Computed values

Ba₂O₉Sn₃Sr in Cmmm
functional: DFT-PBEsol
remark: doubtful
directional harmonic mean hole mass ⟨1/mh*⟩⁻¹: 0.979 m_0

Cl₂MoP₂Re in Cm, (100)-plane biaxial strain: -1.5%
functional: PBE+D3(BJ)
lattice parameter along the a axis: 12.62 Å
lattice parameter b: 3.103 Å
length of lattice vector c: 5.320 Å
mass per unit volume: 6.708 g/cm³
average nearest-neighbor distance ⟨dNN⟩: 2.398 Å
min. Mo–1NN distance: 2.401 Å

diamond (C)
functional: HSE03
theoretical energy band gap: 5.07 eV
experiment: band gap = 5.47 eV (diamond, 300 K)

ReS₄W in P-6m2
functional: DFT-PBEsol
net magnetization: 0.00 μB per atom

beta-Ag2Te in P21/c
functional: DFT (r2SCAN)
lattice parameter along the a axis: 8.001 Å
lattice parameter b: 4.499 Å
length of lattice vector c: 9.057 Å
mass per unit volume: 8.242 g/cm³
average nearest-neighbor distance ⟨dNN⟩: 2.866 Å
cell angle beta (conventional cell): 121.9 deg
experiment: a = 8.162, b = 4.467, c = 8.973 Å (monoclinic beta phase, P21/c setting, on the paper's own axes), density = 8.5 g/cm³ (hessite)

hcp Zn in P6₃/mmc, external pressure of 5 GPa
functional: SCAN
DOS near EF (about ±0.2 eV): 0.171 states/eV per atom

cubic BaF₂ in Fm-3m
functional: r2SCAN+D3(BJ)
average electron effective mass: 0.50 m_0

ordered GaTe₀.₂₅Se₀.₇₅ in P3m1, (0001)-plane biaxial strain: -1%
functional: PBE0@PBE
theoretical energy band gap: 2.05 eV

Be4Te3Se in P-43m
functional: revTPSS
atomic volume: 21.1 A^3/atom

ordered Zr₀.₇₅Ti₀.₂₅O₂ in Amm2, external pressure of 4 GPa
functional: DFT (r2SCAN)
longest center-to-vertex distance in the O coordination polyhedron: 2.079 Å
relative volume variation: -2.152 %

ordered Sb₀.₅As₂.₅Ga₂ in Cm
functional: PBE+D3
E_f: -0.21 eV per atom

cubic PbZrO3 in Pm-3m, started as Pm-3m
functional: DFT-PBE
polycrystalline shear modulus in the Voigt-Reuss-Hill approximation: 77.60 GPa
modulus of elasticity (Hill average): 199.7 GPa
energy per atom referenced to the I4/m structure: 12.92 meV per atom
νH: 0.287
polycrystalline longitudinal sound velocity: 5.753 km s⁻¹

HfTe₂ in P-3m1, uniaxial [1-100] strain of -1.5%
functional: r2SCAN+rVV10
lowest Γ-point phonon frequency excluding acoustic modes (imaginary reported as negative): 94.60 cm⁻¹

Na2Bi2O3Se in Imm2
functional: PBE+D3(BJ)
E_f: -1.02 eV per atom

CHfMo in P3m1
functional: DFT-PBEsol
atomic volume: 13.8 A^3/atom

ordered Mg₀.₅Zn₀.₅F₂ in Cmmm
functional: DFT (LDA)
E_f: -3.37 eV per atom